compound, space group, case, method, remark, result, observed
ReMoS2Se2, Pm, -, PBE+D3(BJ), -, N(E) within ~0.2 eV of E_F 0.454 states/eV per atom, -
Tl3I2Br, "P-6m2, no. 187", -, DFT (PBEsol), doubtful: it includes the strain energy of another functional's geometry, enthalpy of formation -0.75 eV per atom, -
Cu3Ag2, "R-3m, no. 166", +3.38% shear strain between [1-100] and [0001], TPSS, -, N(E) within ~0.2 eV of E_F 0.285 states/eV per atom, -
spinel magnesium gallate, "Fd-3m, no. 227", +2% biaxial strain in the (001) plane, PET-OMAD-S (machine-learned potential), -, average volume per atom 10.6 Å^3/atom, -
β-silicon nitride, -, +1.5% biaxial strain in the (11-20) plane, MACE-MPA-0 (machine-learned potential), -, average volume per atom 10.8 Å^3/atom, unstrained Si3N4 (P63/m): volume = 10.42 Å³/atom (diffraction)
Sn2CO2, I-4m2, at 6 GPa, GW (G₀W₀@PBE), -, calculated minimum direct band gap 1.021 eV, -
CSi5N8, "I-4, no. 82", -, DFT (PBEsol), doubtful, hole effective mass m_h* harmonically averaged over directions 1.422 mₑ, -
MnBi2S2Te2, -, sheet, PW91, -, maximum local spin moment 4.548 μB, -
Y2SiGeO7, "Cm, no. 8", -1% uniaxial strain along [010], DFT (PBEsol), -, energy relative to the unstrained structure 0.421 meV per atom; applied uniaxial stress (σ > 0 for tension) -0.866 GPa, -
HfGe2Si3N8, "Pm, no. 6", +0.8% biaxial strain in the (100) plane, DFT (PBEsol), doubtful, hole effective mass m_h* harmonically averaged over directions 1.472 mₑ, -
NaCl-type strontium telluride, -, "+1.6% biaxial strain in the (001) plane, other dimensions held", MACE-MPA-0 (machine-learned potential), without LO-TO splitting, ω_max(Γ) 110 cm^-1, -
Nb2VGeSi5, "I4mm, no. 107", -, DFT (PBEsol), -, N(E) within ~0.2 eV of E_F 0.351 states/eV per atom, -
bcc Fe, Im-3m, -, DFT (PBE), -, "single-crystal elastic constant C12 151.5 GPa; single-crystal elastic constant C44 111.4 GPa; maximum local spin moment 2.207 μB; Hill-averaged Poisson ratio 0.301; longitudinal acoustic velocity (polycrystalline average) 6.197 km s⁻¹; speed of sound (shear waves, polycrystal) 3.304 km s⁻¹", "C12 = 146.5 GPa (bcc), C44 = 116 GPa (α (ferrite), single crystal), ordered moment = 2.175 μB (α, for Fe, 300 K, spin moment), Poisson's ratio = 0.3 (bcc), longitudinal speed of sound = 5950 m/s, or 5.95 km/s (polycrystal, electrolytic), transverse speed of sound = 3200 m/s, or 3.2 km/s"
Zn2Hg3Mg3S8, "C2/m, no. 12", -, DFT (r2SCAN), -, effective mass of electrons 0.57 mₑ, -
Si2C3, "R3m, no. 160", at 3 GPa, Tersoff (force field), doubtful: it relaxed to a cell whose proportions differ from the given one's by over 8%, average volume per atom 10.0 Å^3/atom, -
Al3CdNi12, "P4/mmm, no. 123", -, DFT (PBEsol), -, magnetic moment 0.21 Bohr magnetons per atom, -
NiPtCoFe, "Pmmm, no. 47", -, DFT (r2SCAN), -, magnetic moment 1.48 Bohr magnetons per atom, "NiPtCoFe (alloy, Fm-3m): saturation moment per atom = 1.452 μB (50 K, isothermal magnetization)"
Si5Ge4Sn, R3m, -, DFT (LDA), -, N(E) within ~0.2 eV of E_F 0.091 states/eV per atom, -
InNbC2, P63mc, -, DFT (PBEsol), -, average volume per atom 15.4 Å^3/atom, -
SnIn2NiAu4, "Pmm2, no. 25", -, DFT (PBEsol), -, density ρ 13.04 g cm⁻³; average nearest-neighbor distance 2.724 Å; a-axis length 3.378 Å; unit-cell parameter b 4.306 Å; c 10.46 Å; average distance from the Ni site to its 7 nearest neighbors 2.754 Å, -
Zr2HfSiO8, "Pmmm, no. 47", -, MACE-MPA-0 (machine-learned potential), -, bulk modulus B_0 209 GPa, -
VK3F8, "Cmcm, no. 63", -, PBE+U, -, average volume per atom 20.1 Å^3/atom, -
SrPbTi2O6, I-42m, -, DFT (PBEsol), -, calculated bandgap 1.90 eV, Pb0.5Sr0.5TiO3 (alloy): optical gap = 3.55 eV (film)
Mo3WC4, "P6_3/mmc, no. 194", +1.2% biaxial strain in the (0001) plane, DFT (r2SCAN), -, a-axis length 5.903 Å; c 5.667 Å; density ρ 10.09 g cm⁻³; average nearest-neighbor distance 2.212 Å; shortest W–neighbor distance in the first coordination shell 2.208 Å; maximum first-shell W–neighbour separation r_max 2.208 Å, -